Simulation summary

Formula & Space group & System & Method & Remark & V/N [Å^3/atom] & lab value \\
\hline
hexagonal gallium(III) nitride & - & - & DFT-LDA & - & 11.2 & volume = 11.52 Å³/atom (diffraction) \\
gallium antimonide-I & - & - & WC & - & 28.5 & - \\
InGaZnO$_4$ (IGZO) & R3m, no. 160 & +0.8% biaxial strain in the (0001) plane & DFT (PBE) & - & 12.3 & - \\
MgZn2O3 & P63mc & - & MACE-MPA-0 (machine-learned potential) & - & 12.3 & - \\
CoPdNi$_2$ & C2/m, no. 12 & +1% uniaxial strain along [100] & DFT (PBE) & - & 12.2 & - \\
Fe$_3$Ni$_2$ & Fmmm, no. 69 & - & DFT (PBEsol) & - & 10.8 & - \\
cubic perovskite potassium lead tribromide & - & - & DFT (PBEsol) & - & 40.3 & - \\
tetragonal strontium dicarbide & - & - & r2SCAN meta-GGA & - & 19.1 & volume = 19.09 Å³/atom (diffraction) \\
CaZrO$_2$S & P4/mmm, no. 123 & - & MACE-MPA-0 (machine-learned potential) & - & 17.7 & - \\
Pb$_3$SnTi$_2$O$_9$ & P4mm, no. 99 & - & LAK & doubtful: it relaxed to a cell whose proportions differ from the given one's by over 8% & 14.1 & - \\
ZrWO$_5$ & Pmm2, no. 25 & at 20 GPa & DFT (PBE) & - & 11.9 & - \\
CoNiTe$_2$ & P$\bar{3}$m1, no. 164 & at 20 GPa & r2SCAN meta-GGA & - & 15.6 & - \\
Pt2Pd2GeSi3 & Pm & at 15 GPa & r2SCAN meta-GGA & - & 14.2 & - \\
ZrTa3Si4 & Pmm2 & - & DFT (PBE) & - & 16.5 & - \\
GeO2 & I41/amd & - & DFT (PBEsol) & - & 10.5 & GeO2 (P42/mnm): volume = 9.26 Å³/atom (diffraction) \\
PdIn & Pm$\bar{3}$m, no. 221 & at 7.5 GPa & DFT (PBEsol) & - & 16.3 & - \\
Hf$_5$Zr$_2$C$_7$ & C2/m, no. 12 & - & DFT (PBEsol) & - & 12.4 & - \\
As$_2$Se$_3$ (arsenic(III) selenide) & P2$_1$/c, no. 14 & - & PBE+D3 & - & 26.4 & volume = 25.62 Å³/atom (diffraction) \\
NbMo$_3$N$_4$ & P$\bar{6}$m2, no. 187 & P-6m2 order with 6% unlike pairs & r2SCAN meta-GGA & - & 10.2 & - \\
Ba$_2$Zn$_3$As$_2$O$_2$ & I4/mmm, no. 139 & - & r2SCAN meta-GGA & - & 19.2 & - \\
InScO3 & C2/m & - & DFT (PBE) & - & 13.1 & - \\
WMo$_5$N$_6$ & C2/m, no. 12 & - & DFT (PBEsol) & - & 9.8 & - \\
Ag$_2$CdSiSe$_4$ & Ama2, no. 40 & - & DFT (PBE) & - & 27.3 & - \\
Na2YAuCl6 & Fm-3m & at 2 GPa & DFT (PBE) & - & 28.3 & - \\
CePdSn & F-43m & - & r2SCAN+rVV10 & - & 24.6 & CePdSn (Pnma): volume = 23.61 Å³/atom (diffraction) \\
Be$_2$Hf$_2$AlSb & P$\bar{6}$m2, no. 187 & - & PET-OMAD-S (machine-learned potential) & - & 16.1 & - \\
MoRu & P$\bar{3}$m1, no. 164 & - & SevenNet-l3i5 (machine-learned potential) & - & 15.2 & - \\
ScAl & Fd$\bar{3}$m, no. 227 & - & PET-OMat-S (machine-learned potential) & - & 19.6 & - \\
KBaZrNbO$_6$ & F$\bar{4}$3m, no. 216 & - & DFT (PBEsol) & - & 13.7 & - \\
WMo$_3$ & P2/m, no. 10 & +3% biaxial strain in the (001) plane & EAM (force field) & - & 16.3 & - \\
Mo$_2$Se$_3$Te & P3m1, no. 156 & -1% biaxial strain in the (0001) plane & PBE+D3(BJ) & - & 20.4 & - \\
fluorite-type nickel disilicide & - & -0.8% biaxial strain in the (110) plane & GFN1-xTB (tight binding) & - & 14.9 & unstrained NiSi2 (Fm-3m): volume = 13.17 Å³/atom (diffraction) \\